First-principles data

PBEsol predicts that KNaLi2Te2 (Pmma) (1 + 1 superlattice) has a mean distance from Na to its 9 nearest neighbours of 3.412 Å. PBE+D3(BJ) gives a sheet of BiSbSe3 (two layers, parallel, Se over a deeper Se) a calculated smallest direct gap of 0.416 eV. PBE+U gives TiVO4 (P-421m, #113) (superlattice with 2/2 periodicity) a largest spin moment on one atom of 0.997 μB. PBE gives ScTaO4 (Cmmm, #65) a hole mass (harmonic mean over directions) of 2.156 m_e, a shear modulus (Hill average) of 93.89 GPa, a Young's modulus (Hill average) of 241.2 GPa and a highest zone-centre vibration of the computed cell of 790.2 cm⁻¹. PBE predicts that HfTiZr2N4 (P2/m, #10) (superlattice with 2/2 periodicity) has a mean distance from Hf to its 6 nearest neighbours of 2.253 Å and a mean distance from Ti to its 6 nearest neighbours of 2.219 Å. Experimentally, ZnGeAs2 (I-42d) has a volume of 22.40 Å³/atom (diffraction). r²SCAN gives chalcopyrite ZnGeAs2 (I-42d, #122) a volume of 22.5 Å³/atom. HSE06@PBE gives Zn2SeS (P3m1, #156) (superlattice with 2/2 periodicity) a calculated band gap of 2.57 eV. PBE gives Ti2AgLi (P4mm, #99) a density of 5.024 g/cm³, a mean distance to the nearest neighbour of 2.776 Å, a lattice constant a of 2.899 Å, a lattice constant c of 8.277 Å and a mean distance from Li to its 14 nearest neighbours of 3.105 Å. Measurements on ZrCl4 (P2/c) find a volume of 27.82 Å³/atom (diffraction). MACE-MPA-0+D3(BJ) (machine-learned potential) gives ZrCl4 (P2/c) a volume of 28.4 Å³/atom. PET-OMat-S (machine-learned potential) predicts that Ir2Cu3Ni3 (P2/c) (2 + 2 superlattice) has a shear modulus (Hill average) of 90.35 GPa, a Young's modulus (Hill average) of 236.0 GPa, a Poisson's ratio (Hill average) of 0.306, a longitudinal speed of sound in a polycrystal of 5.065 km/s, a transverse speed of sound in a polycrystal of 2.678 km/s and an elastic Debye temperature of 385.3 K. Experiment gives GaN (P63mc) a hole mass of 0.6 m_e (300 K). PBEsol gives GaN (P63/mmc, #194) (remark: doubtful: it relaxed to a cell whose proportions differ from the given one's by over 8%) a hole mass (harmonic mean over directions) of 0.328 m_e. revTPSS gives Pb4GeCSn2 (P-4m2) (1 + 1 superlattice) a density of states within about 0.4 eV of the Fermi level of 0.377 states/eV per atom. LAK predicts that HfSn3S8 (R-3m, #166) (remark: doubtful: it includes the strain energy of another functional's geometry) has a formation energy of -0.80 eV/atom. PBEsol gives In3GaAl2Sb6 (P-4m2, #115) a formation energy of -0.08 eV/atom. r2SCAN+SOC gives Hg2Zn2TeSSe2 (R3m, #160) (superlattice with 1/1 periodicity) a calculated band gap of 0.00 eV. PET-OMat-S (machine-learned potential) predicts that half-Heusler HfPdSn (F-43m, #216) has a formation energy of -0.72 eV/atom. LDA gives antiperovskite Li3OBr (Pm-3m, #221) (remark: doubtful: it includes the strain energy of another functional's geometry) a formation energy of -1.96 eV/atom. PBE gives PdIrCo2Si4 (Pm, #6) (superlattice with 1/1 periodicity) a mean distance from Ir to its 12 nearest neighbours of 2.724 Å and a mean distance from Pd to its 12 nearest neighbours of 2.742 Å. SevenNet-l3i5 (machine-learned potential) gives BaSrTiSnO6 (P4/mmm, #123) (superlattice with 2/2 periodicity) a volume of 13.5 Å³/atom. AM05 predicts that MoGeSi (I4mm, #107) (remark: doubtful: it includes the strain energy of another functional's geometry) has a formation energy of -0.42 eV/atom. PBE gives CoCu (P4/nmm, #129) (superlattice with 2/2 periodicity) a magnetic moment of 0.78 μB/atom. When HfTiO4 (orthorhombic, Pbcn) is measured, the optical gap is 3.42 eV (film, as deposited, indirect allowed transition, XPS Hf:Ti 0.48:0.52, optical absorption). HSE03 predicts that HfTiO4 (I-4m2, #119) (superlattice with 1/1 periodicity) has a calculated band gap of 3.59 eV. PBE predicts that Sc2ZrAs2SeS (Pmm2, #25) (superlattice with 2/2 periodicity) has a formation energy of -1.31 eV/atom. rVV10 predicts that MnFeCo (I4mm, #107) (remark: doubtful: the cells may be in different spin or electronic states, so their differences needn't come from the stated change) has a formation energy of 0.05 eV/atom. HSE06 predicts that a sheet of CrPCl has a calculated band gap of 1.81 eV. As measured, WSe2 (P63/mmc) has a volume of 20.26 Å³/atom (diffraction). r2SCAN+D3(BJ) gives 2H-WSe2 a volume of 20.5 Å³/atom. GFN1-xTB (tight binding) gives In2GaN3 (P3m1) a volume of 15.7 Å³/atom. PBE gives TiCrN2 (P4/nmm, #129) (superlattice with 2/2 periodicity) (remark: not the ground state; doubtful: it includes the strain energy of another functional's geometry) a formation energy of -1.06 eV/atom. PBE+D3(BJ) gives a sheet of MoSTe (two layers, parallel, S over a hollow) (remark: doubtful) a work function of 3.29 eV. Experiment gives BaO2 (I4/mmm) a = 5.351 Å (tetragonal) and a density of 5.43 g/cm³ (tetragonal). r²SCAN predicts that tetragonal BaO2 has a lattice constant a of 3.810 Å, a lattice constant c of 6.858 Å, a density of 5.648 g/cm³, a mean distance to the nearest neighbour of 1.883 Å and a mean distance from Ba to its 10 nearest neighbours of 2.773 Å. HSE06@PBE gives a freestanding sheet of InGaS2 (bilayer, 0° twist, S at the hollow site) (remark: doubtful) an ionization potential of 6.16 eV. PET-OMat-S (machine-learned potential) predicts that GaAlSb2 (P3m1) has a formation energy of -0.14 eV/atom.